Q: What does DFT-r2SCAN give for ThCo2B2N (I4/mmm)?
A: The magnetic moment is 0.00 μB/atom.

Q: What does DFT-PBEsol give for HfLuSbTe (R3m) (wavelength: 800, thickness: 10)?
A: The lowest principal plasma energy is 3.62 eV, the optical reflectance for 800 nm light is 48 %, the −ε1/ε2 at 800 nm is 0.01, the L* is 70, the colour coordinate a* is 0.00 and the b* (yellowness/blueness) is 8.

Task: estimate the DFT-r2SCAN result for PbGeO3 (R-3).
Answer: ion-clamped dielectric constant (r²SCAN) 4.03

Task: estimate the DFT-r2SCAN result for NbCa3LiN4 (C2/c).
Answer: volume per atom 16.4 Å³ per atom

Q: What does r²SCAN+rVV10 give for BeLiN (P4/nmm)?
A: The magnetic moment is 0.00 μB/atom.

Q: What does r²SCAN, from the Fermi surface give for V3B4 (Immm)?
A: The mean intraband plasma frequency is 4.87 eV.

Q: What does DFT-r2SCAN give for Cu2MnP2 (P-4m2)?
A: The magnetic moment is 0.68 μB/atom.

In experiments on Ba2ScTaO6 (Fm-3m), the band gap is 4.66 eV (powder, diffuse reflectance).
Q: What does DFT-HSE06 give for double perovskite Ba2ScTaO6 (Fm-3m)?
A: The theoretical VBM–CBM gap is 4.70 eV.

Q: What does r²SCAN+U, with Eu²⁺ and U = 5 eV give for SnEu2F6 (P-3m1) (U: 5, valence: 2)?
A: The highest filled 4f level in r2SCAN+U is 2.5 eV and the position of the lowest unoccupied 4f level (r2SCAN+U) is 13.2 eV.

Q: What does r²SCAN+rVV10 give for Mo3KSe9 (P1)?
A: The volumetric mass density is 5.46 g/cm³, the ΔE vs. competing phases is 62 meV/atom, the cohesive energy per atom is 3.97 eV atom⁻¹ and the DOS at EF is 0.08 per eV per atom.

Q: What does phonons alone in PBEsol, at 300 K give for Os2BaAs2 (I4/mmm)?
A: The 300 K mean free path of conduction electrons is 4.6 nm.

Task: estimate the r²SCAN, of the electrons alone, at long wavelengths result for K3SiF7 (P4/mbm).
Answer: Δn 0.007 and refractive index 1.398

Task: estimate the DFT-r2SCAN result for Sn4Cu3Te2I7 (P3m1).
Answer: electron effective mass m* 0.36 m_e

Q: What does DFT-r2SCAN give for Y2CaH4O2 (Imm2)?
A: The volume per atom is 12.6 Å³ per atom.

Task: estimate the anisotropic Eliashberg theory in r²SCAN result for Y2C2HBr (Cm).
Answer: Tc within anisotropic Migdal-Eliashberg theory at the r2SCAN level 10.4 K

Task: estimate the r²SCAN+D4 result for Bi2PtTeSe4 (P3m1).
Answer: ΔE vs. competing phases 38 meV/atom

Q: What does r²SCAN, averaged at 300 K give for TlInBr2 (Pmma)?
A: The direction-averaged hole mass is 0.38 m_e.

Task: estimate the DFT-HSE06 result for BeLiP (P63/mmc).
Answer: theoretical VBM–CBM gap 2.17 eV

Q: What does r²SCAN+rVV10 give for CdAsP (I212121)?
A: The magnetic moment is 0.00 μB/atom.

Task: estimate the DFT-HSE06 result for NaYCu2O4 (P4/mmm).
Answer: theoretical minimum direct energy gap 3.19 eV and volumetric mass density 5.37 g/cm³

Task: estimate the DFT-r2SCAN result for ThLaP2 (R-3m).
Answer: volume per atom 26.5 Å³ per atom

Q: What does phonons alone in PBEsol, at 300 K give for NiSi (Pmmn)?
A: The 300 K mean free path of conduction electrons is 14.9 nm.

Q: What does r²SCAN, static, by perturbation theory give for MgZrO3 (R3c)?
A: The powder-averaged static SHG coefficient is 3.54 pm/V and the largest static nonlinear optical coefficient d for parallel polarisations is 7.91 pm/V.

Q: What does r²SCAN+rVV10, from the optical spectrum give for B2 InTe?
A: The plasma frequency ωp of the free electrons is 6.51 eV.

Q: What does r²SCAN+rVV10 give for WNbO2Cl4 (C2/m)?
A: The current spin polarization (I_maj − I_min)/(I_maj + I_min) is 0.0 %, the rms Fermi velocity is 4.28 10⁵ m/s, the lowest Drude plasma frequency in any crystal direction is 0.23 eV, the resistivity scaling figure of merit ρ0 × λ is 41.1 10⁻¹⁶ Ω m², the ρλ along the best axis is 14.1 10⁻¹⁶ Ω m² and the maximum plasma frequency is 4.38 eV.

Q: What does r²SCAN+rVV10 give for GaCu2Sr (R-3m)?
A: The E_f is -0.27 eV atom⁻¹.

Task: estimate the DFT-r2SCAN result for ordered CoGe0.5Si0.5 (P21).
Answer: volume per atom 11.2 Å³ per atom

Q: What does r²SCAN, from the Fermi surface give for In3Y5 (P63/mcm)?
A: The mean intraband plasma frequency is 1.63 eV.

Task: estimate the DFT-r2SCAN result for IrLu2Li (Fm-3m).
Answer: bandwidth of hyperbolic dispersion 0.00 eV, chroma in the L*a*b* color space 0.00, L* 67, colour coordinate a* 0.00, b* (yellowness/blueness) 0.00 and lowest principal plasma energy 4.37 eV

Q: What does r²SCAN, of the electrons alone, at long wavelengths give for Mg2CaSb2 (P-3m1)?
A: The refractive index is 2.982 and the Δn is 0.059.

Q: What does DFT-r2SCAN give for CdCaO2 (R-3m)?
A: The E_f is -2.25 eV atom⁻¹.

Q: What does r²SCAN+rVV10, for one domain at 0 K give for zinc-blende GaSb (F-43m)?
A: The magnitude of d33 along [001] is 0.0 pC/N.